{"formula": "AgAsCa", "sg": "P63mc, #186", "xc": "vdW-DF2", "volume per atom [Å3/atom]": 24, "lab value": "AgAsCa (P-62m): volume = 21.32 Å³/atom (diffraction)"}
{"formula": "SnFI", "sg": "Pnma", "xc": "r2SCAN+rVV10", "remark": "doubtful: it relaxed to a cell whose proportions differ from the given one's by over 8%", "volume per atom [Å3/atom]": 27}
{"formula": "C10H16N2S2", "sg": "P-1, #2", "case": "under 1 GPa", "xc": "r2SCAN+D3(BJ)", "volume per atom [Å3/atom]": 9}
{"formula": "Cl8Hg2In2Pd", "sg": "C2/m, #12", "xc": "r2SCAN+rVV10", "volume per atom [Å3/atom]": 26}
{"formula": "S2Se8Sn3Zr2", "sg": "P3m1, #156", "xc": "r2SCAN+D3(BJ)", "volume per atom [Å3/atom]": 25}
{"formula": "MgS6SeZn6", "sg": "R3m, #160", "xc": "r2SCAN meta-GGA", "volume per atom [Å3/atom]": 20}
{"formula": "Cu8W", "sg": "I4/mmm, #139", "xc": "GGA-PBEsol", "volume per atom [Å3/atom]": 12}
{"formula": "Al4Ce2PdPt5", "sg": "Cmmm, #65", "xc": "r2SCAN meta-GGA", "remark": "doubtful", "volume per atom [Å3/atom]": 18}
{"formula": "H4Si", "sg": "I-43m, #217", "xc": "DFT-LDA", "volume per atom [Å3/atom]": 11}
{"formula": "CdHg2MgTe4", "sg": "P4mm, #99", "xc": "BEEF-vdW", "volume per atom [Å3/atom]": 30}
{"formula": "CuInSTe", "sg": "R3m", "xc": "rSCAN", "volume per atom [Å3/atom]": 26}
{"formula": "OSb2Sr4", "sg": "I4mm, #107", "xc": "SCAN", "volume per atom [Å3/atom]": 31}
{"formula": "HgLi2S2Se2Si", "sg": "Fmm2, #42", "xc": "HSE06 hybrid DFT", "volume per atom [Å3/atom]": 22}
{"formula": "9R-BaO3Ru", "case": "ε_[1-100] = +0.75%, uniaxial", "xc": "SevenNet-l3i5 (machine-learned potential)", "volume per atom [Å3/atom]": 14, "lab value": "unstrained BaO3Ru (R-3m): volume = 13.78 Å³/atom (diffraction)"}
{"formula": "AlC2Mo3", "sg": "P63/mmc, #194", "xc": "HSE06 hybrid DFT", "volume per atom [Å3/atom]": 12}
{"formula": "ScAgSn2Se4", "sg": "P-1", "case": "P-1 order", "xc": "r2SCAN meta-GGA", "volume per atom [Å3/atom]": 25}
{"formula": "Rb5AgO2Te", "sg": "P4/mmm", "xc": "r2SCAN meta-GGA", "volume per atom [Å3/atom]": 34}
{"formula": "Ag3BiCd2O6", "sg": "C2/m, #12", "xc": "r2SCAN meta-GGA", "volume per atom [Å3/atom]": 16}
{"formula": "Al5CoTi2", "sg": "P4/mmm, #123", "case": "under 3 GPa", "xc": "EAM (force field)", "volume per atom [Å3/atom]": 16}
{"formula": "AlGa4InN6", "sg": "Cmmm, #65", "case": "ε_[001] = +0.8%, uniaxial", "xc": "GFN1-xTB (tight binding)", "volume per atom [Å3/atom]": 11}
{"formula": "CdPb3Se4", "sg": "I4/mmm, #139", "case": "under 2 GPa", "xc": "PET-OMAD-S (machine-learned potential)", "volume per atom [Å3/atom]": 26}
{"formula": "Ag2GeS2Se2Sr", "sg": "P1, #1", "xc": "r2SCAN meta-GGA", "volume per atom [Å3/atom]": 24}
{"formula": "BiSe3Si", "sg": "R-3, #148", "xc": "PET-OMAD-S+D3(BJ) (machine-learned potential)", "volume per atom [Å3/atom]": 25}
{"formula": "AsBiRh2S2", "sg": "P21, #4", "xc": "GGA-PBEsol", "volume per atom [Å3/atom]": 18}